Calculated properties

PET-OMat-S+D3(BJ) (machine-learned potential) run on BaAg2S2 [P-3m1] finished: mean atomic volume = 23.4 Å³ per atom; vs experimental value: volume 23.97 Å³/atom (diffraction)